Calculations on Cl3HfN3Ti2 [P2/c] with r2SCAN+rVV10 yield a V/N of 18 Å³ per atom.
With DFT-r2SCAN, we obtain for BP2W5 [I4/mcm] a V/N of 13 Å³ per atom.
Calculations on Ge2Te2TlZr2 [I4/mmm] with DFT-r2SCAN yield a V/N of 24 Å³ per atom.
Calculations on KBa3CuO4 (potassium barium copper oxide) [I4mm] with DFT-PBE yield a V/N of 21 Å³ per atom.
With HSEsol, we obtain for FILu2O2 [P4/nmm] a V/N of 18 Å³ per atom.
With DFT-r2SCAN, we obtain for La3AgNiO6 (lanthanum silver nickel oxide) [R-3c] a V/N of 14 Å³ per atom.
With DFT-r2SCAN, we obtain for CuGdK2Mo2O10 [P-1] a V/N of 15 Å³ per atom.
Calculations on Ti2BeSi2 (titanium beryllium silicide) [Immm] with DFT-PBE yield a V/N of 14 Å³ per atom.
Calculations on the Nb-Pd-Zn compound NbPd2Zn [P4/mmm] with DFT-r2SCAN yield a V/N of 15 Å³ per atom.
Experiment gives Ag3VO4 (C2/c) a volume of 14.55 Å³/atom (153 K, diffraction). Calculations on Ag3VO4 (silver vanadium oxide) [R3m] with DFT-r2SCAN yield a V/N of 15 Å³ per atom.
Calculations on Lu4Ta2O11 [P2] with DFT-PBE yield a V/N of 13 Å³ per atom.
With DFT-HSE06, we obtain for Cl2F4Ir [P-1] a V/N of 24 Å³ per atom.
Calculations on VCo2Be [Fm-3m] with DFT-r2SCAN yield a V/N of 10 Å³ per atom.
In experiments on YbGa (P4/mmm), the volume is 22.97 Å³/atom (diffraction). Calculations on the Yb-Ga compound YbGa [Pm-3m] with DFT-r2SCAN yield a V/N of 23 Å³ per atom.
Calculations on the Fe-Ir-Al compound Fe4IrAl8 [I4/mmm] with DFT-r2SCAN yield a V/N of 13 Å³ per atom.
Calculations on NaAu3Al2 [P6/mmm] with DFT-PBE yield a V/N of 20 Å³ per atom.